Calculated properties

At the DFT (LDA) level, InSbSeTe<sub>2</sub> (P2<sub>1</sub>/m) shows a minimum optical phonon frequency ω<sub>min</sub> at the Γ point (imaginary modes negative) of 46.36 1/cm. According to HSE06@PBE, GaBN2 (P3m1) has a calculated bandgap energy of 2.17 eV. At the r2SCAN+rVV10 level, ScAg<sub>2</sub> intermetallic (I4/mmm) (uniaxial [110] strain of +1%) shows a density of states within about 0.2 eV of the Fermi energy of 0.386 states/eV per atom. According to DFT (PBE), the potassium lanthanum zirconium oxide KLaZr<sub>2</sub>O<sub>6</sub> (I-42m) ((001) biaxial strain, ε<sub>∥</sub> = +1.6%, ε<sub>⊥</sub> = 0) has a mean nearest-neighbor separation of 2.233 angstrom, a min. Zr–1NN distance of 2.114 angstrom and a maximum first-shell bond length around zirconium of 2.142 angstrom. According to MACE-MPA-0 (machine-learned potential), NaAg4Br5 (C2/m) (+2.4% biaxial strain in the (001) plane) has an atomic volume of 26.1 Å^3/atom. At the hybrid DFT (HSE06) level, the cesium lithium oxide CsLiO (Cmcm) shows a calculated bandgap energy of 2.84 eV. According to DFT (PBEsol), InSc<sub>2</sub>BN<sub>4</sub> (Cm) (cell parameters taken from InAl<sub>2</sub>BN<sub>4</sub>) has a calculated minimum direct band gap of 1.506 eV. According to PET-OMAD-S (machine-learned potential), Sr3ZrTi2O9 (P4/mmm) (-3% biaxial strain in the (001) plane) has an atomic volume of 12.0 Å^3/atom. At the DFT (r2SCAN) level, Ru<sub>4</sub>Pt<sub>2</sub>NiAl<sub>7</sub> intermetallic (P4mm) (uniaxial [110] strain of +1.2%) shows an atomic volume of 13.4 Å^3/atom. According to PET-MAD-S 1.6 (machine-learned potential), fcc elemental silver has an atomic volume of 17.5 Å^3/atom. As measured, it has a volume of 16.87 Å³/atom (diffraction). At the DFT (r2SCAN) level, PtCo<sub>2</sub>Al<sub>6</sub> intermetallic (Immm) (cell parameters taken from PtCo<sub>2</sub>Si<sub>6</sub>) shows a calculated bandgap energy of 0.00 eV. At the rVV10 level, CuF2 (Pbca) (-0.5% uniaxial strain along [100]) shows a largest on-site spin moment of 0.642 Bohr magnetons, a strain energy E<sub>s</sub> of 0.084 meV/atom and an applied uniaxial stress (σ > 0 for tension) of -0.336 GPa. Experiment gives CuF2 (P21/c) an ordered moment of 0.75 μB (for Cu, at 1.9 K, by neutron diffraction, on a powder).